PBEsol predicts that fcc yttrium trihydride (+1.2% biaxial strain parallel to (001)) has a volume of 8 Å³/atom. As measured, unstrained YH3 (P-3c1) has a volume of 9.57 Å³/atom (diffraction).

PBE predicts that In2AlP3 (I-4m2) (lattice parameters set to In2AlAs3 values) has a lowest optical phonon at the zone centre (negative if imaginary) of 68.03 cm⁻¹.

PBE predicts that ScTa2Fe (P4/mmm) has a net magnetic moment of 0.2 μB/atom.

LDA gives RhCo (Cmmm) a density of 11.05 g/cm³, a mean distance to the nearest neighbour of 2.489 Å, a lattice constant a of 2.628 Å, a lattice constant b of 4.378 Å, a lattice constant c of 4.229 Å and a mean distance from the Co site to its 14 nearest neighbours of 2.686 Å.

rigid-ion Morse (force field) predicts that Ba2SrTi3O9 (P3m1) (remark: doubtful) has a bulk modulus of 164 GPa.

PBE+D4 gives ordered Mg0.5Zn0.5F2 (Cmmm) (-2.25% biaxial strain parallel to (001)) a volume of 11 Å³/atom.

GLLB-SC predicts that Mg3STe2 (P3m1) has a hole mass (harmonic mean over directions) of 0.540 m_e.

LDA gives CdHg2Te3 (Imm2) a volume of 34 Å³/atom.

PBEsol predicts that LuYAl2O6 (P4/mmm) (pressure: 8 GPa) has a lattice constant a of 3.616 Å, a lattice constant c of 7.232 Å, a density of 7.266 g/cm³, a mean distance to the nearest neighbour of 1.954 Å, a shortest distance from O to its first shell of neighbours of 1.796 Å and a longest distance from O to its first shell of neighbours of 1.820 Å.

PBE gives RbPb2PBr2 (P-6m2) (-2% biaxial strain parallel to (0001)) an energy relative to the unstrained cell of 4.248 meV/atom and a mean in-plane stress, positive in tension of -1.010 GPa.

PBE predicts that ordered CaHf0.5Zr0.5S3 (R3) (pressure: 8 GPa) has a change in volume of -9.197 %.

LDA predicts that PbMgSSe (P3m1) has a volume of 30 Å³/atom.

SCAN predicts that Ga3PSb2 (P3m1) has a density of states within about 0.2 eV of the Fermi level of 0.046 states/eV per atom.

PBEsol predicts that IrCo2Pt (I-4m2) has a density of states within about 0.2 eV of the Fermi level of 1.492 states/eV per atom, a mean Fermi velocity of 2.752 10⁵ m/s, a spin polarisation near the Fermi level of -4.05 % and a largest spin moment on one atom of 1.398 μB.

PBE predicts that MgGd2Ge2 (P4/mbm) has a volume of 23 Å³/atom. Measurements on it find a volume of 22.77 Å³/atom (diffraction).

LDA gives Ru7Pt (Im-3m) a largest spin moment on one atom of 0.000 μB.

PBEsol predicts that TiV2NbO8 (Cmm2) (-2% uniaxial strain parallel to [001]) has a net magnetic moment of 0.2 μB/atom.

PBE gives cobalt ferrite (Fd-3m) ((001) biaxial strain, ε∥ = -3%, ε⊥ = 0) a net magnetic moment of 0.7 μB/atom. In the lab, unstrained CoFe2O4 (spinel, Fd-3m) shows a saturation moment per atom of 0.529 μB.

LDA gives MnCoSi (Pnma) (remark: doubtful) a net magnetic moment of 0.7 μB/atom.

PBEsol predicts that A15 V3Co ((001) biaxial strain, ε∥ = +1.6%, ε⊥ = 0) (remark: doubtful) has a density of states within about 0.2 eV of the Fermi level of 0.791 states/eV per atom and an energy relative to the unstrained cell of 10.32 meV/atom.

SCAN gives HfO2 (P42/nmc) (-0.8% uniaxial strain along [100]) a calculated smallest direct gap of 5.189 eV. As measured, unstrained HfO2 (monoclinic, P21/c) has a smallest direct gap of 5.61 eV (powder, 300 K, diffuse reflectance).

PBEsol predicts that Li2NbSe2 (Fmm2) has a volume of 20 Å³/atom.

PBEsol gives a two-dimensional structure of BiSb3S6 a mean electron effective mass of 0.16 m_e.

HSE06@PBE gives ordered Be5Zn0.5Cd0.5O6 (P1) (+3% biaxial strain parallel to (010)) a calculated band gap of 4.7 eV.